Simulation summary

Calculations on CdHg2Te4Zn (R3m) with LDA yield a volume of 33 Å³ per atom. With HSE, we obtain for Fe3Sn (P63/mmc) (under uniaxial strain of +1% in the [1-100] direction) a density of states within about 0.2 eV of the Fermi level of 0.288 states/eV per atom, a spin polarisation near the Fermi level of -17.88 % and a largest spin moment on one atom of 2.962 μB. When unstrained Fe3Sn (P63/mmc) is measured, the ordered moment is 2.27 μB (single crystal, for Fe, 2 K, SQUID saturation magnetisation per Fe). Calculations on monoclinic barium bismuthate (C2/m) (sheared by +1.8% between the [010] and [100] axes) with BLYP yield a density of states within about 0.2 eV of the Fermi level of 0.151 states/eV per atom, an energy relative to the unstrained cell of 0.696 meV/atom and a shear stress of 0.635 GPa. With DD-RSH-CAM, we obtain for Ag2Br2Cl2Mg (Cmmm) a computed band gap of 3.8 eV. Calculations on FeGaO4 (I41md) (+1.6% biaxial strain in (001), no Poisson relaxation) with HSE12s yield a net magnetic moment of 0.0 μB per atom. With v2-sregTM, we obtain for Ir2TaV (I4/mmm) a computed band gap of 0.0 eV. With GGA-PBEsol, we obtain for F2HLi (R-3m) a lowest optical phonon at the zone centre (negative if imaginary) of 156.1 cm⁻¹, a mean electronic relative permittivity of 1.932, a long-wavelength refractive index (mean over directions) of 1.390 and a birefringence (extraordinary less ordinary index) of 0.100. As measured, it has a refractive index of 1.408 (at 589 nm, greatest principal value). With OFR2, we obtain for TiWS2Se2 (P-3m1) (-0.5% biaxial strain in the (0001) plane) a density of states within about 0.4 eV of the Fermi level of 0.249 states/eV per atom. Calculations on AsC2Hf4S (P-6m2) (under uniaxial strain of -0.5% in the [0001] direction) with r²SCAN yield a lattice constant a of 3.406 Å, a lattice constant c of 12.12 Å, a density of 11.52 g/cm³, a mean distance to the nearest neighbour of 2.398 Å, a shortest distance from C to its first shell of neighbours of 2.293 Å and a longest distance from C to its first shell of neighbours of 2.319 Å. With non-SCC DFTB (tight binding), we obtain for SiO2 (P6222) (-2.4% uniaxial strain along [0001]) a volume of 13 Å³ per atom. Experimentally, unstrained SiO2 (P6222) has a volume of 13.23 Å³/atom (diffraction). Calculations on CdCoF5 (Immm) (sheared by +1.2% between the [010] and [001] axes) with PBEsol+DMFT yield a computed band gap of 3.8 eV. With r²SCAN+rVV10, we obtain for Co2Fe2Ni3 (Cmmm) a density of states within about 0.2 eV of the Fermi level of 0.499 states/eV per atom, a spin polarisation near the Fermi level of -41.34 % and a largest spin moment on one atom of 2.972 μB. Calculations on Br4Cl2CsLiTe (C2) with GGA-PBEsol yield a bulk modulus of 12 GPa. Calculations on Cu2Ir3Zn3 (Immm) with SevenNet-l3i5 (machine-learned potential) yield a formation energy of -0.1 eV per atom. Calculations on AgS2Te (Pmn21) with r²SCAN yield a formation energy of 0.0 eV per atom. Calculations on Na2PbI4 (Imma) with BEEF-vdW yield a hole mass (harmonic mean over directions) of 1.843 m_e. With r²SCAN, we obtain for O4TaTi (I-4m2) a density of states within about 0.2 eV of the Fermi level of 0.380 states/eV per atom, a spin polarisation near the Fermi level of 82.39 % and a largest spin moment on one atom of 0.681 μB. With GGA-PBEsol, we obtain for CuO3V (Im-3) (remark: doubtful: two programs disagree under PBEsol) a reflectance at 589 nm of 29.39 %, an extinction coefficient at 589 nm of 1.524 and an extinction coefficient at 193 nm of 1.004. With GGA-PBEsol, we obtain for Al4CoGd2Ge2 (I4/mmm) a density of states within about 0.2 eV of the Fermi level of 0.343 states/eV per atom, a spin polarisation near the Fermi level of -27.98 % and a largest spin moment on one atom of 6.811 μB. Calculations on CoCrF6Rb (P312) with GGA-PBEsol yield a lowest optical phonon at the zone centre (negative if imaginary) of 69.65 cm⁻¹. Calculations on Ir4Pt6Ni2CuAu3 (P1) (at 1.5 GPa) with BEEF-vdW yield a volume of 15 Å³ per atom. With GW (G0W0 from r²SCAN), we obtain for Zn2LaBiO6 (R-3) (+3.6% shear strain between [11-20] and [1-100]) a computed band gap of 3.6 eV. Calculations on In2Ir4MoW (P4/mmm) with GGA-PBEsol yield a formation energy of -0.2 eV per atom. With HSE12s, we obtain for Ti4AlN3 (P63/mmc) (+1% biaxial strain in the (10-10) plane) a computed band gap of 0.0 eV. In experiments on unstrained Ti4AlN3 (P63/mmc), the band gap is 0 eV (a metal, no gap).